Computed values

[DFT (PBE)] YNi2B2C (I4/mmm): unit-cell edge length a = 3.545 Å, c = 10.40 Å, ρ_calc = 6.095 g/cm³, mean distance to the closest neighbouring atom = 1.862 Å, smallest interatomic separation = 1.495 Å [experiment: a = 3.53, c = 10.57 Å (body-centered tetragonal, single crystal, x-ray diffraction)]
[DFT (PBE)] Na3BN2 (P21/c): unit-cell edge length a = 5.734 Å, b-axis lattice constant = 7.999 Å, c = 7.913 Å, conventional unit cell angle β = 111.3 deg [experiment: a = 5.724, b = 7.944, c = 7.893 Å (X-ray powder diffraction, on the paper's own axes)]
[PBE+D3(BJ)] niobium tungsten sulfide (NbWS4) (P-6m2), substitutional scandium impurity at the niobium site, 1 in 4: unit-cell edge length a = 3.249 Å, c = 12.02 Å, ⟨dNN⟩ (dopant site, 6-fold coordination) = 2.506 Å, volumetric strain based on volume per atom = 1.604 %
[DFT (PBE)] L11 PtAg: unit-cell edge length a = 2.818 Å, c = 14.31 Å, ρ_calc = 15.34 g/cm³, mean distance to the closest neighbouring atom = 2.818 Å, smallest interatomic separation = 2.818 Å
[DFT (PBE)] Ti5Nb2C3N4 (R3m), substitutional oxygen impurity at the nitrogen site (site 4 of 4), 25% O: unit-cell edge length a = 3.069 Å, c = 53.00 Å, ⟨dNN⟩ (dopant site, 6-fold coordination) = 2.252 Å, volumetric strain based on volume per atom = 0.942 %
[DFT (PBEsol)] WNb3 intermetallic (Pmmm), substitutional rhenium impurity at the niobium site (site 2 of 3), under -0.8% of biaxial strain in the (100) plane ({110} on the underlying cubic axes), 1 in 24: unit-cell edge length a = 3.211 Å, b-axis lattice constant = 4.538 Å, c = 4.599 Å, ⟨dNN⟩ (dopant site, 8-fold coordination) = 2.761 Å, volumetric strain based on volume per atom = -0.536 %
[PBE+D3(BJ)] Mo2Se3Te (P-3m1), Sb substituting for Te, 1 in 6: unit-cell edge length a = 3.323 Å, c = 25.90 Å, ⟨dNN⟩ (dopant site, 3-fold coordination) = 2.781 Å, volumetric strain based on volume per atom = -0.735 %
[DFT (PBEsol)] η2-AlCu, substitutional indium impurity at the aluminum site (next to 6 Al and 6 Cu), 1 in 15: unit-cell edge length a = 12.06 Å, b-axis lattice constant = 4.083 Å, c = 6.856 Å, ⟨dNN⟩ (dopant site, 12-fold coordination) = 2.763 Å, volumetric strain based on volume per atom = 1.839 %
[DFT (PBE)] Ga2AlAsSb2, (010) film, about 9 Å thick ({100} on the underlying tetragonal axes): unit-cell edge length a = 4.288 Å, b-axis lattice constant = 18.10 Å, mean distance to the closest neighbouring atom = 2.580 Å, vertical distance between the top and bottom atoms = 7.094 Å
[PBE+D3(BJ)] SbVS4 (P2/m) (remark: doubtful): unit-cell edge length a = 5.442 Å, b-axis lattice constant = 3.447 Å, c = 6.305 Å, ρ_calc = 4.227 g/cm³, mean distance to the closest neighbouring atom = 2.398 Å, conventional unit cell angle β = 92.12 deg
[DFT (PBEsol)] InGaAsSb (Pm), substitutional sulfur impurity at the antimony site (next to 3 Ga and 1 In), 12.5% S: unit-cell edge length a = 6.077 Å, b-axis lattice constant = 4.288 Å, c = 8.607 Å, ⟨dNN⟩ (dopant site, 4-fold coordination) = 2.549 Å, volumetric strain based on volume per atom = -1.118 %
[PBE+D3(BJ)] Bi3SbSeTe5 (P1), Ti substituting for Bi (next to 1 Se and 5 Te), 1 in 9: unit-cell edge length a = 4.310 Å, b-axis lattice constant = 7.409 Å, c = 10.26 Å, ⟨dNN⟩ (dopant site, 6-fold coordination) = 2.814 Å, volumetric strain based on volume per atom = -2.326 %
[DFT (r2SCAN)] InGa2PAs2 (Imm2), S substituting for As, 25% S: unit-cell edge length a = 4.119 Å, b-axis lattice constant = 12.14 Å, c = 5.733 Å, ⟨dNN⟩ (dopant site, 4-fold coordination) = 2.521 Å, volumetric strain based on volume per atom = 1.263 %
[DFT-LDA] strontium ruthenium hafnium oxide (Sr2RuHfO6) (I4/m), substitutional fluorine impurity at the oxygen site (4-fold site), 8.33% F: unit-cell edge length a = 5.584 Å, c = 7.998 Å, ⟨dNN⟩ (dopant site, 2-fold coordination) = 2.120 Å, volumetric strain based on volume per atom = 0.942 %
[DFT (PBEsol)] MgY2 intermetallic (R32): unit-cell edge length a = 5.916 Å, c = 16.75 Å
[DFT (PBE)] scandium aluminum nitride (ScAlN2) (P4/mmm), substitutional gallium impurity at the scandium site, under +2% of biaxial strain in the (001) plane, 1 in 8: unit-cell edge length a = 3.124 Å, c = 4.249 Å, ⟨dNN⟩ (dopant site, 6-fold coordination) = 2.147 Å, volumetric strain based on volume per atom = -1.036 %
[DFT (PBE)] Mg3B2S6 (Pnnm), substitutional antimony impurity at the magnesium site (site 2 of 2), 8.33% Sb: unit-cell edge length a = 5.718 Å, b-axis lattice constant = 6.840 Å, c = 10.60 Å, ⟨dNN⟩ (dopant site, 6-fold coordination) = 2.736 Å, volumetric strain based on volume per atom = 1.373 %
[DFT (PBEsol)] indium gallium aluminum oxide (InGaAl2O6) (R3): unit-cell edge length a = 5.021 Å, c = 13.34 Å, ρ_calc = 5.720 g/cm³, mean distance to the closest neighbouring atom = 1.911 Å, Al–neighbour distance averaged over the 6 closest atoms = 1.935 Å
[PBE+D3(BJ)] TiMoS4 (P-6m2): unit-cell edge length a = 3.217 Å, c = 11.86 Å
[DFT (PBEsol)] TiCrCN (R3m) (remark: not the ground state): unit-cell edge length a = 2.957 Å, c = 14.17 Å, ρ_calc = 5.842 g/cm³, mean distance to the closest neighbouring atom = 2.046 Å, smallest interatomic separation = 2.009 Å
[DFT (r2SCAN)] MgSn2SSe2 (P-3m1), substitutional nitrogen impurity at the sulfur site, 1 in 4: unit-cell edge length a = 4.048 Å, c = 10.11 Å, ⟨dNN⟩ (dopant site, 6-fold coordination) = 2.791 Å, volumetric strain based on volume per atom = -1.343 %
[DFT (PBEsol)] HfTiN2F2 (Pm), H substituting for F (next to 2 Hf and 1 Ti), 1 in 8: unit-cell edge length a = 4.761 Å, b-axis lattice constant = 3.206 Å, c = 4.854 Å, ⟨dNN⟩ (dopant site, 3-fold coordination) = 2.215 Å, volumetric strain based on volume per atom = -0.441 %
[PBE+D3(BJ)] titanium molybdenum selenide (TiMoSe4) (P-6m2), substitutional scandium impurity at the molybdenum site, 1 in 4: unit-cell edge length a = 3.418 Å, c = 12.32 Å, ⟨dNN⟩ (dopant site, 6-fold coordination) = 2.634 Å, volumetric strain based on volume per atom = 2.462 %
[DFT (PBEsol)] K3Mo2O7I (P63/mmc): unit-cell edge length a = 6.096 Å, c = 15.70 Å